compound & space group & case & functional & calculated VBM–CBM gap [eV] & experimental value \\
\hline
In1 K1 Se2 & I4/mcm & at the lattice parameters of TlInSe2 & HSE06@PBE & 2.66 & In1 K1 Se2 (C2/c): band gap 2.71 eV (film, UV/visible spectroscopy) \\
Ga1 H1 Sn1 Sr1 & P3m1 & biaxially strained by -0.8% in the (0001) plane & PBE & 0.40 & - \\